Calculated properties

Formula  Symmetry  System  Method  Remark  Result  expt.
delafossite CuAlO2  R-3m  -  PBEsol  -  volume 9.9 Å³/atom  volume = 10.04 Å³/atom (diffraction)
LiI  Fm-3m  +0.75% biaxial strain in the (001) plane  GW (G0W0 from PBE)  -  computed band gap 5.89 eV  unstrained LiI (rock salt, Fm-3m): band gap = 6.1 eV (mostly low-temperature values)
cubic AlSb  -  under uniaxial strain of +1.5% in the [110] direction  PBEsol  -  longitudinal speed of sound in a polycrystal 4.655 km/s; transverse speed of sound in a polycrystal 2.630 km/s; elastic Debye temperature 282.3 K  unstrained AlSb (F-43m): longitudinal speed of sound = 4.85 km/s (298 K), transverse speed of sound = 2.84 km/s, Debye temperature = 292 K
CrB-type CaSi  Cmcm  -  r2SCAN  -  density of states within about 0.2 eV of the Fermi level 0.381 states/eV per atom; mean Fermi velocity 3.985 10⁵ m/s  -
hcp Y  -  -  PBEsol  without LO-TO splitting  highest zone-center phonon 157 cm-1  -
CaAlSiH  P3m1  -2% biaxial strain in the (0001) plane  PBEsol on HSE06 bands + SOC  doubtful  electron mobility at 300 K (mean over directions) 158.9 cm²/(V s); electron mobility at 300 K (in the strained plane, on average) 212.7 cm²/(V s); electron mobility at 300 K (normal to the strained plane) 51.48 cm²/(V s)  -
cubic BAs  F-43m  +3% biaxial strain in the (001) plane, other dimensions held  PBE+D4  -  electron effective mass 0.30 m_e  -
orthorhombic F3 H5 Mg4  Imm2  -  PBEsol  -  bulk modulus 66 GPa  -
CsCl-type CsBr  -  4 GPa  PBEsol  -  hole mass (harmonic mean over directions) 0.791 m_e; shear modulus (Hill average) 17.62 GPa; Young's modulus (Hill average) 45.27 GPa; elastic constant C11 51.68 GPa; elastic constant C12 26.62 GPa  CsBr (Pm-3m) at ambient pressure: Young's modulus = 22.7 GPa (polycrystal, 260 K, Hill average computed from single-crystal elastic constants), C11 = 30 GPa (single crystal, 298 K, adiabatic), C12 = 8.41 GPa (single crystal, 300 K, adiabatic, ultrasonic); CsBr (cubic, Pm-3m) at ambient pressure: shear modulus = 8.8 GPa (polycrystal, 293 K)
cubic O1 Zn1  F-43m  6 GPa  PBEsol  -  volume 11.3 Å³/atom  O1 Zn1 (P63mc) at ambient pressure: volume = 11.90 Å³/atom (293 K, diffraction)
tetragonal Cd1 S2 Zn1  P-4m2  -  RPBE  -  hole mass (harmonic mean over directions) 0.348 m_e  -
β-LiAl  Fd-3m  -  r2SCAN  -  density of states within about 0.2 eV of the Fermi level 0.134 states/eV per atom  -
B2 CoAl  Pm-3m  -  r2SCAN  -  density of states within about 0.2 eV of the Fermi level 0.344 states/eV per atom; mean Fermi velocity 2.960 10⁵ m/s; Drude plasma energy (mean over directions) 3.799 eV; resistivity times mean free path, ρλ (mean over directions) 19.67 10⁻¹⁶ Ω m²  -
rhombohedral Mg1 O2 Zn1  R3m  +1.5% biaxial strain in (0001), no Poisson relaxation  PBEsol  -  mean distance to the nearest neighbour 1.985 Å; shortest distance from Zn to its first shell of neighbours 1.981 Å; longest distance from Zn to its first shell of neighbours 2.004 Å  -
L12 TiPd3  -  under uniaxial strain of +0.8% in the [001] direction  LDA  doubtful  density of states within about 0.2 eV of the Fermi level 0.316 states/eV per atom  -
NiAgCu2  I4/mmm  -  PET-OMat-S (machine-learned potential)  without LO-TO splitting  highest zone-center phonon 234 cm-1  -
GaAl2PN2  Cm  -  PBEsol  -  density 3.777 g/cm³; mean distance to the nearest neighbour 1.983 Å; lattice constant a 11.13 Å; lattice constant b 3.356 Å; lattice constant c 4.726 Å; β of the conventional cell 114.5 °  -
tetragonal Al1 As2 B1  P-4m2  under uniaxial strain of +0.5% in the [100] direction  TPSS  -  computed band gap 0.68 eV  -
α-Ta2C  P-3m1  -3.6% biaxial strain in the (0001) plane  PBEsol  without LO-TO splitting  highest zone-center phonon 711 cm-1  -
tetragonal CaC2  -  -  r2SCAN  -  lattice constant a 3.872 Å; lattice constant c 6.406 Å; density 2.216 g/cm³; mean distance to the nearest neighbour 1.695 Å; shortest distance from C to its first shell of neighbours 1.254 Å; longest distance from C to its first shell of neighbours 1.254 Å  a = 3.88, c = 6.37 Å (CaC2 I, tI6), density = 2.22 g/cm³ (C11 tetragonal)
MoSi2-type Hf2Cu  I4/mmm  -  r2SCAN  doubtful: it includes the strain energy of another functional's geometry  formation energy -0.15 eV/atom  -
rhombohedral LaAlO3  R-3c  -  PBEsol  without LO-TO splitting  highest zone-center phonon 755 cm-1  -
CsSnP  P4/nmm  -  r2SCAN  -  formation energy -0.12 eV/atom  -
AuCu3-type YIn3  Pm-3m  on the lattice of YSn3  PBEsol  -  Drude plasma energy (mean over directions) 6.295 eV; resistivity times mean free path, ρλ (mean over directions) 11.04 10⁻¹⁶ Ω m²; Poisson's ratio (Hill average) 0.287; longitudinal speed of sound in a polycrystal 3.362 km/s; transverse speed of sound in a polycrystal 1.837 km/s; elastic Debye temperature 208.4 K  -
cubic I1 Na1  Fm-3m  -  PBEsol  -  Poisson's ratio (Hill average) 0.273; longitudinal speed of sound in a polycrystal 2.809 km/s; transverse speed of sound in a polycrystal 1.569 km/s; elastic Debye temperature 162.7 K  Poisson's ratio = 0.28, longitudinal speed of sound = 2.731 km/s (NaCl structure, polycrystal, derived from elastic constants and density, VRH average), transverse speed of sound = 1.518 km/s (NaCl structure, polycrystal, derived from elastic constants and density, VRH average), Debye temperature = 156.1 K (NaCl structure, from elastic constants, zero pressure)
rhombohedral Ni3 S2 Ti2  R-3m  -  r2SCAN  -  formation energy -0.51 eV/atom  -
tetragonal Cd1 S2 Sn1  P-4m2  with the lattice vectors of CdZnS2  LDA  doubtful  density of states within about 0.2 eV of the Fermi level 0.227 states/eV per atom  -
tetragonal N2 Ta1 W1 Zr2  P4mm  -  PBEsol  -  computed band gap 0.00 eV  -
rhombohedral N2 Si1 Zn1  R-3m  under biaxial strain of +1.6% in the (0001) plane  PBEsol on HSE06 bands + SOC  doubtful  electron mobility at 300 K (mean over directions) 141.4 cm²/(V s); electron mobility at 300 K (in the strained plane, on average) 141.8 cm²/(V s); electron mobility at 300 K (normal to the strained plane) 140.6 cm²/(V s)  -
Na2HgO2  I4/mmm  at 2.5 GPa  PET-OMAD-S (machine-learned potential)  -  volume 14.7 Å³/atom  Na2HgO2 (I4/mmm) at ambient pressure: volume = 15.49 Å³/atom (diffraction)
rock-salt CaS  -  under biaxial strain of +0.8% in the (001) plane  PBE+D3(BJ)  -  computed smallest direct gap 3.151 eV  unstrained CaS (NaCl type, Fm-3m): smallest direct gap = 5.34 eV (single crystal, 2 K, direct gap at X point)
ZrVSi2  P4/mmm  -  SevenNet-l3i5 (machine-learned potential)  -  lowest optical phonon at the zone centre (negative if imaginary) -97.02 cm⁻¹  -